Calculated properties

OFR2 gives N substituting for O (next to 1 H and 1 S) in H2CoSO5 in C2/c (5% N) a calculated widest gap near the Fermi level of 0.768 eV and a calculated gap between filled and empty levels of 0.000 eV.
HSE06 predicts that N substituting for O (site 2 of 3) in KLaTi2O6 in Imm2 (1 in 24) has a calculated widest gap near the Fermi level of 2.315 eV, a calculated gap between filled and empty levels of 2.315 eV, a net spin moment of the cell of 1 μB and a largest spin moment on one atom of 0.707 μB.
DD-r2SCANH predicts that HfGe5N8 in R-3m has a calculated widest gap near the Fermi level of 2.431 eV and a calculated gap between filled and empty levels of 2.431 eV.
Experiment gives undoped Fe3Al2Si3 (P-1) a band gap of 0.18 eV (polycrystal, Arrhenius plot of resistivity). r²SCAN predicts that Sn at the Si position (Sn_{Si}) (11-fold site) in Fe3Al2Si3 (iron aluminum silicide) in P-1 (doped with 4.17% tin) has a calculated widest gap near the Fermi level of 0.354 eV and a calculated gap between filled and empty levels of 0.354 eV.
r2SCAN+rVV10 gives CdAg3KC6N6 in P312 a calculated widest gap near the Fermi level of 3.018 eV and a calculated gap between filled and empty levels of 3.018 eV.
GGA-PBEsol gives K2LaYO4 (potassium lanthanum yttrium oxide) in P2/m a calculated widest gap near the Fermi level of 3.510 eV and a calculated gap between filled and empty levels of 3.510 eV.
Experimentally, SiC (P63mc) has a band gap of 3.26 eV (4H, below 5 K). PBE0 predicts that 4H-silicon carbide has a calculated widest gap near the Fermi level of 3.890 eV and a calculated gap between filled and empty levels of 3.890 eV.
DD-PBE0 predicts that a neutral Se vacancy (site 2 of 3) in NaPSe3 in P-1 (30-atom cell) has a calculated widest gap near the Fermi level of 1.776 eV and a calculated gap between filled and empty levels of 1.776 eV.